DFT results

compound & symmetry & theory & result & experiment \\
\hline
BeAl2SiN4 & I-42m & HSE06+D3 & calculated minimum direct band gap 4.69 eV; volumetric mass density 3.34 g cm⁻³; E_hull (compound itself excluded from the hull) 54 meV atom⁻¹ & - \\
Ga3CuAs2Te2 & C2, #5 & DFT-HSE06 & calculated minimum direct band gap 1.00 eV & - \\
AlNaTe2 & I4/mcm, #140 & DFT-HSE06 & calculated minimum direct band gap 2.06 eV; calculated band gap including spin-orbit coupling 1.97 eV & - \\
GeS2F12 & Pnnm & DFT-HSE06 & calculated minimum direct band gap 7.25 eV & - \\
Ag2MgMnO4 & P2/m & r²SCAN+U & calculated minimum direct band gap 1.29 eV; calculated band gap including spin-orbit coupling 0.83 eV & - \\
HgAg2GeSe3S & Cm, #8 & DFT-HSE06 & calculated minimum direct band gap 0.83 eV & - \\
GaCdON & Pca21, #29 & DFT-HSE06 & calculated minimum direct band gap 1.68 eV & - \\
BeGeSb2 & I-42d, #122 & DFT-HSE06 & calculated minimum direct band gap 0.93 eV & - \\
PbK2O3 & P63/mcm, #193 & DFT-HSE06 & calculated minimum direct band gap 2.52 eV & - \\
InBiS2 & P21/m, #11 & DFT-HSE06 & calculated minimum direct band gap 0.19 eV; calculated band gap including spin-orbit coupling 0.00 eV & - \\
Ag2GeTe2Se & Cmc21, #36 & HSE06+D3 & calculated minimum direct band gap 0.87 eV; calculated band gap including spin-orbit coupling 0.67 eV; volumetric mass density 6.18 g cm⁻³; E_hull (compound itself excluded from the hull) 70 meV atom⁻¹ & - \\
TlSbTe2 & R-3m & DFT-HSE06 & calculated minimum direct band gap 0.32 eV; calculated band gap including spin-orbit coupling 0.00 eV & - \\
beta-ZnP2 & P21/c, #14 & DFT-HSE06 & calculated minimum direct band gap 1.44 eV; volumetric mass density 3.53 g cm⁻³; E_hull (compound itself excluded from the hull) -115 meV atom⁻¹ & band gap 1.6 eV (a direct gap, at an unstated temperature, from exciton absorption spectra), density 3.55 g/cm³ (β, monoclinic) \\
Zn2AsI & I-42d, #122 & DFT-HSE06 & calculated minimum direct band gap 2.30 eV; calculated band gap including spin-orbit coupling 2.10 eV & - \\
GeSb2Te4 & R3m, #160 & r²SCAN+rVV10 & calculated minimum direct band gap 0.29 eV & - \\
Sr2ZnWO6 & P21/c & DFT-HSE06 & calculated minimum direct band gap 4.87 eV; volumetric mass density 6.91 g cm⁻³; E_hull (compound itself excluded from the hull) 0 meV atom⁻¹ & - \\
Ba2GeN & P21/c, #14 & DFT-HSE06 & calculated minimum direct band gap 0.51 eV & - \\
Sc2Se3 & Fddd, #70 & DFT-r2SCAN & calculated minimum direct band gap 1.00 eV & band gap 2.13 eV \\
cubic perovskite BaSiO3 & - & DFT-HSE06 & calculated minimum direct band gap 3.26 eV & - \\
InCdBr3 & Pnma, #62 & DFT-HSE06 & calculated minimum direct band gap 2.91 eV; calculated band gap including spin-orbit coupling 2.64 eV & - \\
InCd2CuS4 & I-4, #82 & DFT-HSE06 & calculated minimum direct band gap 1.46 eV; calculated band gap including spin-orbit coupling 1.45 eV & - \\
Au4CdGe2S7 & Cc, #9 & DFT-HSE06 & calculated minimum direct band gap 2.13 eV; calculated band gap including spin-orbit coupling 2.06 eV & - \\
GeIrTe & Pbca, #61 & DFT-r2SCAN & calculated minimum direct band gap 0.35 eV & - \\
SrZnSnSe4 & Fdd2 & DFT-HSE06 & calculated minimum direct band gap 2.58 eV; calculated band gap including spin-orbit coupling 2.48 eV & SrZnSnSe4 (orthorhombic): band gap 2.14 eV \\